Calculated properties

InAs, (110) film, around 13 angstroms thick, outermost arsenic swapped out for antimony by PBE+D2 → electron affinity χ 4.26 eV
Ni₂GeSi (Pmn2₁, orthorhombic), (100) slab, 6.8 Å slab by DFT (PBE) → E_surf 1.59 J/m²
ZrTiSeSO₄, sheet by DFT-LDA (remark: doubtful: it includes the strain energy of another functional's geometry) → mixing energy relative to isostructural ZrTiSeS₅ and ZrTiSeO₅ sheets -129.7 meV atom⁻¹
SrCuP (P6₃/mmc, hexagonal), substitutional nickel on the copper site, 12.5% Ni doping by optB88-vdW → N(E) within ~0.4 eV of EF 0.178 states/eV per atom
Ga6P3Sb2As (C2), (100) surface, 18.4 Å film by r2SCAN meta-GGA → nearest-neighbor distance averaged over all atoms 2.419 Å, distance between the top and bottom atomic planes of the slab 16.97 Å, shortest nearest-neighbor distance 2.326 Å
HfZrCN (P3m1, trigonal) by DFT (PBEsol) → formation energy per atom -1.34 eV atom⁻¹
NiCuAl2 (P4/mmm), Ag substituting for Cu, 12.5% Ag by DFT (PBEsol) → cell length a 2.902 Å, unit-cell parameter c 5.914 Å, average of the 14 shortest interatomic distances from the doping site 2.755 Å, change in average atomic volume 1.666 %
Al₁₂Sb₃PAs₈ (Cm, monoclinic) by r2SCAN meta-GGA (remark: doubtful) → CBM effective mass 0.34 m_e
Ag by PW91 → bulk elastic modulus 91 GPa; vs expt.: bulk modulus 103 GPa (fcc, polycrystal)
InAl₄N₅ (C2/m, monoclinic) by DFT (PBEsol) → cell length a 5.102 Å, lattice constant b 2.946 Å, unit-cell parameter c 12.27 Å, mass per unit volume 5.325 g cm⁻³, nearest-neighbor distance averaged over all atoms 2.066 Å, mean separation ⟨d⟩ between aluminum and its 6 closest neighbors 2.053 Å
TaP (I41md), (110) surface, 5.9 Å film by WC (remark: doubtful) → work function Φ 4.08 eV
Mo₄S₅Se₃ (P3m1, trigonal), neutral selenium antisite on the sulfur site (site 4 of 5), 36-atom supercell, elemental reference states by RPBE (remark: doubtful: it includes the strain energy of another functional's geometry) → defect formation energy 0.57 eV
Bi₅SbTe₆ (P3m1, trigonal), neutral tellurium monovacancy (site 6 of 6), 36-atom supercell, elemental reference states by revPBE+D3(BJ) (remark: doubtful: it includes the strain energy of another functional's geometry) → defect formation energy 2.33 eV
CaIn₂Si₂ (P4mm, tetragonal) by r2SCAN meta-GGA → formation energy per atom 0.01 eV atom⁻¹
WMoN₂ (Imm2, orthorhombic) by DFT (PBEsol) → average volume per atom 10.0 Å³ per atom
Nb₃CN₂ (Immm, orthorhombic), (001) slab, 9.5 Å slab by DFT (PBEsol) → N(E) within ~0.2 eV of EF 0.475 states/eV per atom
beta-Si₃N₄ by HSE06@PBE → calculated widest gap in the density of states around EF 5.814 eV, calculated electronic gap between occupied and empty levels 5.814 eV; vs expt.: Si3N4 (amorphous): band gap 5.0 eV (approximate value)
FeTaSe₄ (Cm, monoclinic) by PBE+D3(BJ) → N(E) within ~0.2 eV of EF 0.311 states/eV per atom
Si₅C₃ (Cm, monoclinic), (010) slab, 4.8 Å slab by DFT (PBEsol) → N(E) within ~0.2 eV of EF 0.125 states/eV per atom
WTiSi₂ (Imm2, orthorhombic), (100) slab, 9.3 Å slab by DFT (PBE) (remark: doubtful: it includes the strain energy of another functional's geometry) → E_surf 2.12 J/m²
rhombohedral ZnIn₂S₄ (R3m, rhombohedral) by r2SCAN+D4 → average volume per atom 22.8 Å³ per atom; vs expt.: volume 22.65 Å³/atom (diffraction)
InGaNAs (P3m1, trigonal), (112̄0) slab, 7.5 Å slab by DFT (PBE) (remark: doubtful: it includes the strain energy of another functional's geometry) → E_surf 0.42 J/m²
SrCu₂Ga (R3̄m, rhombohedral) by r2SCAN meta-GGA → N(E) within ~0.2 eV of EF 0.448 states/eV per atom, average Fermi velocity 6.521 10⁵ m/s
HfTi7Si8 (Pm), Nb substituting for Ti (site 7 of 7), 1 in 14 by DFT (PBE) → substitution energy 0.25 eV
Sn₃S₅Se (Cm, monoclinic), sheet, number of layers: 2 by PBE+D3(BJ) → cleavage energy 0.34 J/m²
rhombohedral Al₄C₃ (R3̄m, rhombohedral), substitutional silicon on the aluminum site (site 1 of 2), on 1 of 16 sublattice sites by DFT (PBEsol) (remark: doubtful) → total magnetization of the cell 0.098 Bohr magnetons, maximum local spin moment 0.003 Bohr magnetons
InGaAlN₃ (P3m1, trigonal), (112̄0) slab, 9.8 Å slab by vdW-DF2 (remark: doubtful: it includes the strain energy of another functional's geometry) → E_surf 1.41 J/m²
InGa₂Sb₃ (Imm2, orthorhombic), (010) slab, 20.2 Å slab by DFT (PBE) → ionization potential (IP) 4.46 eV
Pb₂TeS (R3̄m, rhombohedral), (112̄0) slab, 8.7 Å slab by DFT (PBE) → ionization potential (IP) 4.68 eV
Ti₂CN (R3̄m, rhombohedral), neutral nitrogen monovacancy, 32-atom supercell, elemental reference states by DFT (PBEsol) → defect formation energy 2.95 eV
BiInSe₃ (R3m, rhombohedral) by PET-MAD-S 1.6+D3(BJ) (machine-learned potential) → average volume per atom 26.7 Å³ per atom
Y₂Sc₃InN₆ (Cm, monoclinic) by DFT (PBE) → cell length a 17.18 Å, lattice constant b 3.321 Å, unit-cell parameter c 5.716 Å